Simulation summary

GaSc₃N₄ [P4/mmm] by PET-OMat-S (machine-learned potential) -> average volume per atom 11.2 Å³/atom
KLiBi₂O₆ [R3], with the lattice vectors of KLiNb₂O₆ by PBEsol -> mean distance to the closest neighbouring atom 2.097 angstrom, average distance from the Bi site to the atoms in its nearest-neighbour shell 2.079 angstrom
hafnium(IV) sulfide, two-dimensional structure by LDA -> reciprocal of the direction-averaged inverse hole effective mass 0.227 m₀
Na₆SbBi [P6̄m2], uniaxial strain ε = +1% along [11̄00] by LDA -> average volume per atom 28.5 Å³/atom
CdHg₅Te₆ [P31m], +0.75% shear deformation between [11̄00] and [0001] by Stillinger-Weber (force field) (remark: doubtful: the cell may not be fully relaxed) -> ΔE vs. the undeformed cell 0.087 meV per atom
silicon(IV) selenide [Ibam] by PBE+D3(BJ) -> cell parameter a 5.858 angstrom, unit cell dimension b 9.462 angstrom, c-axis lattice parameter 5.838 angstrom, mass density 3.818 g cm⁻³, mean distance to the closest neighbouring atom 2.297 angstrom, minimum distance from Si to its nearest neighbors 2.297 angstrom; vs experiment: a = 5.998 Å (structure determination, on the paper's own axes), density 3.65 g/cm³
L12 Fe₃Ga, uniaxial strain ε = +1.5% along [001] by LDA -> near-Fermi-level density of states (DOS, window half-width ≈ 0.2 eV) 0.642 states/eV per atom, average electron speed at the Fermi level 2.554 10⁵ m/s, spin polarization near the Fermi level 1.25 %, maximum local spin moment 2.210 μ_B; vs experiment: unstrained Fe3Ga (Fm-3m): ordered moment 1.5 μB (for Fe, 298 K, site A)
Pt3CuAl4 [R3] by PBE -> near-Fermi-level density of states (DOS, window half-width ≈ 0.2 eV) 0.237 states/eV per atom
RuIr₂ [Amm2], with the lattice vectors of RuCo₂ by PBE -> near-Fermi-level density of states (DOS, window half-width ≈ 0.2 eV) 0.712 states/eV per atom
MnNi₃Al₂ [P4/mmm], uniaxially strained by -2.25% along [100], zero transverse strain by PBEsol -> calculated Eg 0.00 eV
SnGe7 [P3m1] by r²SCAN (remark: doubtful: it includes the strain energy of another functional's geometry) -> heat of formation 0.05 eV per atom
CsCl-type LiHg [Pm3̄m], uniaxial strain ε = +1.5% along [110] by PBE -> near-Fermi-level density of states (DOS, window half-width ≈ 0.2 eV) 0.304 states/eV per atom, average electron speed at the Fermi level 12.08 10⁵ m/s, ΔE vs. the undeformed cell 0.628 meV per atom, applied uniaxial stress (σ > 0 for tension) 0.782 GPa
Ta₃NbC₄ [Pm3̄m] by r2SCAN+D3(BJ)+SOC -> heat of formation -0.73 eV per atom
Ru₂IrNi [P2/m], at 20 GPa by LDA -> average volume per atom 12.1 Å³/atom
anatase-type zirconium(IV) oxide [I4₁/amd] by LDA (remark: doubtful) -> reciprocal of the direction-averaged inverse hole effective mass 1.133 m₀
InAlAs₂ [P3m1], uniaxial strain ε = +2.4% along [0001] by PBEsol -> average transverse strain -0.492 %
γ′-tetrairon mononitride by PBEsol (remark: doubtful) -> average volume per atom 10.5 Å³/atom; vs experiment: Fe4N (P-43m): volume 10.89 Å³/atom (diffraction)
TaVSe5 [I4mm] by MACE-MPA-0 (machine-learned potential) -> lowest ω_opt(Γ) (< 0 if imaginary) -60.85 cm^-1
NaGaTe2 [I4/mcm], on the lattice of NaInTe2 by PBEsol -> mean distance to the closest neighbouring atom 2.888 angstrom, average Ga-site bond length (4 nearest neighbors) 2.679 angstrom
α-disodium disulfide, biaxially strained by +1.6% in the (0001) plane by PBE -> average volume per atom 23.5 Å³/atom; vs experiment: unstrained NaS (R-3m): volume 26.23 Å³/atom (diffraction)
BiCu₃S₃ [R3̄], +1.6% (0001) biaxial strain, out-of-plane dimension fixed by WC -> calculated Eg^dir 0.537 eV; vs experiment: BiCu3S3 (P212121): smallest direct gap 1.18 eV (film, 80 K, optical absorption onset)
Li2TaNbO6 [C2], +1% biaxial strain in the (100) plane, other dimensions held by PBEsol (remark: doubtful) -> effective mass of electrons 2.38 m₀
WMoS₃Se [Cm] by PBE+D3(BJ) -> average volume per atom 17.9 Å³/atom
SnSi₇C₄ [P3m1] by LDA -> near-Fermi-level density of states (DOS, window half-width ≈ 0.4 eV) 0.215 states/eV per atom